First-principles data

Crystal, Symmetry, Method, Computed band gap [eV], expt.
trigonal Sr2PbSe3, "P-3m1, no. 164", DD-r²SCANH with spin-orbit coupling, 2.4, -
tetragonal Li3BN2, "P42/mnm, no. 136", HSE06, 4.7, -
zinc-blende GaAs, F-43m, GW (G0W0@r²SCAN), 1.4, band gap 1.42 eV (300 K)
tetragonal BaHI, "P4/nmm, no. 129", HSE06+D3, 3.4, -
orthorhombic AlBr3, "Imm2, no. 44", r²SCAN+rVV10, 3.6, -
cubic Cs2ZrCl6, "Fm-3m, no. 225", DD-r²SCANH with spin-orbit coupling, 6.9, "Cs2ZrCl6 (Fm-3m): optical gap 4.77 eV (nanostructure, UV-visible absorption onset)"
rhombohedral K4ZnAs2, "R-3m, no. 166", HSE06, 1.4, -
monoclinic Sr8Al12O21Te2, "Pm, no. 6", DD-RSH-CAM with spin-orbit coupling, 4.6, -